[DFT-PBE] hafnium molybdenum iridium oxide HfMo₂IrO₈ (C2/m): E_f = -1.94 eV per atom
[DFT-PBEsol] zinc-blende SiGe: computed bandgap energy = 0.46 eV; vs lab value: Si0.5Ge0.5 (alloy, amorphous): optical gap 1.43 eV (film, hydrogenated a-Si,Ge:H, about 50 at.% Ge, magnetron sputtered, Tauc plot)
[CHGNet 0.3.0 (machine-learned potential)] rock-salt GaAs (Fm-3m): volume per atom = 20.1 Å3/atom; vs lab value: GaAs (F-43m): volume 22.59 Å³/atom (diffraction)
[DFT-PBEsol] hcp Pt (P63/mmc) (remark: doubtful: it includes the strain energy of another functional's geometry): E − E_fcc = 62.59 meV/atom
[DFT-PBEsol] lithium cobalt gallium oxide LiCo₂GaO₄ (C2/m): shortest Ga–neighbor distance in the first coordination shell = 2.110 Å, longest Ga bond length in the first coordination shell = 2.110 Å
[DFT-PBE] InI (indium monoiodide), two-dimensional structure: mean in-plane stiffness (2D Young's modulus) = 13.08 N/m
[PET-OMat-S (machine-learned potential)] In₆AlP₃Sb₄ (R3m), under 1.5 GPa pressure: lowest ω_opt(Γ) (< 0 if imaginary) = 21.27 cm-1
[DFT-PBE] indium aluminum gallium arsenide In₂AlGaAs₄ (Pm), +1.5% biaxial strain parallel to (010): computed bandgap energy = 0.00 eV
[DFT-PBEsol] Co-Ni-Cu compound CoNi₂Cu (P3m1): volume per atom = 10.6 Å3/atom
[DFT (r2SCAN)] CdZn₂SeTe₂ (Cm), +1.2% biaxial strain parallel to (010): unit-cell parameter a = 14.50 Å, cell length b = 4.264 Å, lattice parameter c = 6.185 Å, density = 5.523 g cm⁻³, ⟨d_NN⟩ = 2.577 Å, shortest Se–neighbor distance in the first coordination shell = 2.475 Å
[DFT-PBEsol] SnSiO₄ (Cmmm), +0.75% biaxial strain parallel to (001): static dielectric constant κ = 13.0
[LAK] bismuth titanium aluminum oxide Bi₂TiAlO₆ (P4/mmm): mean density of states in a window of roughly ±0.2 eV centred on E_F = 0.371 states/eV per atom
[DFT (LDA)] Ag₂SiTeO₆ (R3), +2.4% biaxial strain parallel to (0001): half-trace of the in-plane stress tensor (compression negative) = 6.571 GPa
[DFT (r2SCAN)] gallium bismuth oxide GaBiO₃ (R-3c): computed direct band gap = 2.864 eV
[DFT (LDA)] tistarite (titanium sesquioxide), +1% biaxial strain parallel to (10-10): strain energy = 2.276 meV/atom, half-trace of the in-plane stress tensor (compression negative) = 3.539 GPa
[DFT-PBEsol] indium gallium sulfide In₃GaS₄, two-dimensional structure, ε_biax = -1% in plane: ⟨d_NN⟩ = 2.438 Å, distance between the outermost atomic planes = 5.189 Å, longest Ga bond length in the first coordination shell = 2.627 Å
[DFT-PBEsol] rock-salt scandium monosulphide: mean density of states in a window of roughly ±0.2 eV centred on E_F = 0.507 states/eV per atom, Fermi-surface average of v_F = 7.516 10⁵ m/s
[DFT-PBEsol] NaSi2N3 (Cmc21), +1.12% shear strain between [100] and [001]: computed direct band gap = 4.327 eV
[DFT-PBEsol] Sr2ZrTiO6 (P4mm): ⟨ε_∞⟩ = 5.175, mean long-wavelength refractive index = 2.275, n_e − n_o = -0.068
[PET-MAD-S 1.6+D3(BJ) (machine-learned potential)] In₈Te₂Se₃S₃ (Pm): polycrystalline shear modulus in the Voigt-Reuss-Hill approximation = 14.39 GPa, VRH Young's modulus = 36.71 GPa, ν (Hill average) = 0.276
[DFT (LDA)] BaHI (barium hydride iodide) (P4/nmm), [100]–[001] shear strain: +2.25%: static dielectric constant κ = 9.4
[PET-OMat-S (machine-learned potential)] HfSnO₂S₂ (Cmmm), under 16 GPa pressure: volume per atom = 15.4 Å3/atom
[DFT-PBEsol] hexagonal WSi2 (P6222), +2% biaxial strain in the (11-20) plane: lowest ω_opt(Γ) (< 0 if imaginary) = 142.5 cm-1
[DFT-PBE] copper indium aluminum selenide Cu₂InAlSe₄ (P-3m1), uniaxially strained by +2.25% along [11-20], zero transverse strain: computed direct band gap = 0.592 eV